{"formula": "ScPdSn", "sg": "P-62c", "xc": "DFT-r2SCAN", "D_calc [g/cm3]": 7.69, "decomposition energy ΔE_d (compound minus competing phases) [meV/atom]": -37, "cohesive energy per atom [eV per atom]": 4.66, "electronic DOS g(E_F) [per eV per atom]": 0.33}
{"formula": "MnPt2Se6", "sg": "C2/m", "xc": "DFT-r2SCAN", "average volume per atom [Å³/atom]": 24}
{"formula": "SrIn2I8", "sg": "I422, no. 97", "xc": "r²SCAN+rVV10", "remark": "the crystal is unstable", "ΔE for release of solid I [eV per I atom]": 0.51}
{"formula": "wurtzite-derived Mg2SbN3", "sg": "Cmc21", "case": "start: r²SCAN", "xc": "G0W0 from r²SCAN", "smallest direct quasiparticle gap from G0W0 on top of r2SCAN [eV]": 3.08, "r2SCAN-based G0W0 direct–fundamental gap difference [eV]": 0.00}
{"formula": "YNiSi", "sg": "Pnma", "xc": "DFT-r2SCAN", "formation enthalpy [eV per atom]": -0.8}
{"formula": "(001)-oriented RbGe3As3 surface", "sg": "Pnma, no. 62", "xc": "DFT-r2SCAN", "γ_surf [J/m2]": 0.3}
{"formula": "CuBS2", "sg": "I-42d", "case": "(102) surface", "xc": "DFT-r2SCAN", "γ_surf [J/m2]": 0.5}
{"formula": "Ba2Tl", "sg": "I4/mmm, no. 139", "xc": "optB86b-vdW", "formation enthalpy [eV per atom]": -0.3}
{"formula": "trigonal Ti2C", "sg": "R-3m, no. 166", "xc": "DFT-r2SCAN", "shear modulus [GPa]": 69, "Young's modulus [GPa]": 179}
{"formula": "Al2Si2O7", "sg": "C2/c, no. 15", "xc": "the RPA on the rivals' mixture (on r²SCAN's orbitals)", "RPA energy with respect to decomposition products [meV/atom]": 10}
{"formula": "Cd3Te2Se", "sg": "P3m1, no. 156", "xc": "r²SCAN+rVV10", "calculated band-gap energy [eV]": 0.7}
{"formula": "(130)-oriented VMnGa5 surface", "sg": "Cmmm, no. 65", "xc": "DFT-r2SCAN", "γ_surf [J/m2]": 1.3}
{"formula": "β-MgMoO4", "sg": "C2/m, no. 12", "xc": "DFT-r2SCAN", "calculated band-gap energy [eV]": 4.1, "expt.": "band gap = 4.97 eV (single crystal, optical absorption edge)"}
{"formula": "Mg2Si2As3P", "sg": "C2, no. 5", "xc": "DFT-r2SCAN", "average volume per atom [Å³/atom]": 23}
{"formula": "SmNpO4", "sg": "Fddd", "xc": "DFT-r2SCAN", "formation enthalpy [eV per atom]": -3.6}
{"formula": "Co2InGe", "sg": "Fm-3m, no. 225", "xc": "DFT-r2SCAN", "D_calc [g/cm3]": 9.36, "decomposition energy ΔE_d (compound minus competing phases) [meV/atom]": 257, "cohesive energy per atom [eV per atom]": 3.73, "electronic DOS g(E_F) [per eV per atom]": 0.36}
{"formula": "La3CuO6", "sg": "P2/m, no. 10", "xc": "r²SCAN+U", "average volume per atom [Å³/atom]": 15}
{"formula": "LaNiN", "sg": "P42/mmc, no. 131", "xc": "PBEsol+DMFT at 600 K with a fixed double counting", "proportion of states on the magnetic ions at the poorer edge of the DMFT band gap, defined as 0 if the gap is absent or set by a broad band [%]": 0.00}
{"formula": "AlAsO4", "sg": "I-4", "xc": "DFT-r2SCAN", "D_calc [g/cm3]": 2.82, "decomposition energy ΔE_d (compound minus competing phases) [meV/atom]": 13, "cohesive energy per atom [eV per atom]": 5.13, "expt.": "AlAsO4 (alarsite, P3121): density = 3.32 g/cm³"}
{"formula": "Ni2PbSi", "sg": "Pbcm, no. 57", "xc": "DFT-r2SCAN", "D_calc [g/cm3]": 9.59, "decomposition energy ΔE_d (compound minus competing phases) [meV/atom]": 243, "cohesive energy per atom [eV per atom]": 4.35, "electronic DOS g(E_F) [per eV per atom]": 0.51}
{"formula": "Y5V2O12", "sg": "P-1", "case": "(1-10) surface", "xc": "r²SCAN+U", "γ_surf [J/m2]": 1.2}
{"formula": "NiAlTeO6", "sg": "P1, no. 1", "xc": "r²SCAN+U", "net magnetic moment μ [μB per atom]": 0.1}
{"formula": "(102)-oriented Ag2GaBS4 surface", "sg": "I-4, no. 82", "xc": "DFT-r2SCAN", "γ_surf [J/m2]": 0.4}
{"formula": "ilmenite-type MnGeO3", "sg": "R-3", "xc": "the RPA on the spins' coupling (on r²SCAN+U's orbitals)", "RPA ferromagnetic stabilization energy [meV per magnetic atom]": -38}